HfNI (R-3m): theory against experiment

### Lattice constant a
| source | value | notes |
|---|---|---|
| r²SCAN+D3(BJ) | 3.679 Å | calculated |
| PBE+D3(BJ) | 3.674 Å | calculated |
| lab | 3.689 Å | single crystal, single-crystal X-ray diffraction |

### Lattice constant c
| source | value | notes |
|---|---|---|
| PBE+D3(BJ) | 31.2 Å | calculated |
| r²SCAN+D3(BJ) | 31.48 Å | calculated |
| lab | 31.329 Å | single crystal, single-crystal X-ray diffraction |